KCd3Cl7·4H2O (P21/m): calculated and measured properties

### Volume
| source | value | notes |
|---|---|---|
| r2SCAN+rVV10 | 15.85 Å³/atom | calculated |
| experiment | 16.45 Å³/atom | diffraction |